According to DFT (PBEsol), alpha-quartz SiO2 (space group P3_221, #154) (+1.2% isotropic strain within the (0001) plane) has a volume of 12.3 Å³/atom. Experimentally, unstrained SiO2 (P3221) has a volume of 12.57 Å³/atom (diffraction).

According to DFT (r2SCAN), zincospiroffite (Zn2Te3O8) has a computed band gap of 3.69 eV. As measured, it has a band gap of 3.75 eV (single crystal, optical absorption).

At the DFT (PBE) level, CuGe3Te4 (space group Cmmm, #65) (pressure: 6 GPa) shows a density of states within about 0.2 eV of the Fermi level of 0.365 states/eV per atom.

At the DFT (PBEsol) level, NaSi2N3 (space group Cmc21) shows a volume of 10.6 Å³/atom. As measured, it has a volume of 10.59 Å³/atom (293 K, diffraction).

According to DFT (PBE), Sc2MnS4Cl2 (space group I4/mmm, #139) (shear strain of +0.75% between the [110] and [001] directions) has a magnetic moment of 0.33 μB/atom.

According to PBE+D3(BJ), hexagonal-diamond Ge (space group P6_3/mmc, #194) has a volume of 23.1 Å³/atom. Experiment gives Ge (Fd-3m) a volume of 22.64 Å³/atom (298 K, diffraction).

According to DFT (PBE), tetragonal MoGe2 (-0.5% isotropic strain within the (001) plane) (remark: without LO-TO splitting) has a highest zone-center phonon of 247 cm-1.

According to CHGNet 0.3.0 (machine-learned potential), Ta3NbN4O4 (space group Cm) has a volume of 13.8 Å³/atom.

According to DFT-LDA, a sheet of SnSe (+4.8% biaxial strain in its plane) has an energy relative to the unstrained cell of 36.63 meV/atom and a mean in-plane stress, positive in tension of 2.332 N/m.

At the PBE+D3(BJ) level, CuAlO2 (space group P4mm, #99) (at the lattice parameters of CuGaO2) shows a mean distance to the nearest neighbour of 1.972 Å and a mean distance from the Al site to its 4 nearest neighbours of 1.969 Å.

At the PBE+D3(BJ) level, WMoS4 (space group P-6m2, #187) (+4.5% isotropic strain within the (0001) plane) shows a lattice constant a of 3.293 Å, a lattice constant c of 11.93 Å, a density of 6.048 g/cm³, a mean distance to the nearest neighbour of 2.436 Å, a shortest distance from Mo to its first shell of neighbours of 2.434 Å and a longest distance from Mo to its first shell of neighbours of 2.434 Å.

At the DFT (PBEsol) level, chalcopyrite AgGaS2 (pressure: 4 GPa) shows a lowest optical phonon at the zone centre (negative if imaginary) of 17.85 cm⁻¹.

At the PET-OMat-S (machine-learned potential) level, SnS2 (space group Fd-3m) (remark: without LO-TO splitting) shows a highest zone-center phonon of 306 cm-1. Measurements on SnS2 (P-3m1) find a highest zone-centre phonon of 339 cm⁻¹ (single crystal, room-temperature far-infrared reflectivity).

At the DFT (PBE) level, Ta3NbAs3P (space group C2, #5) (remark: doubtful: the gap is so narrow that the bands may be crossed or inverted) shows a computed band gap of 0.03 eV.

At the DFT (r2SCAN) level, CSi7 (space group I-42m, #121) shows a bulk modulus of 117 GPa.

At the DFT (PBE) level, Ho6Co2Sn (space group Immm, #71) (remark: 4f levels left out) shows a computed gap between filled and empty bands at the mesh's k-points, which can be wider than the band gap (0 if under 0.1 eV) of 0.00 eV.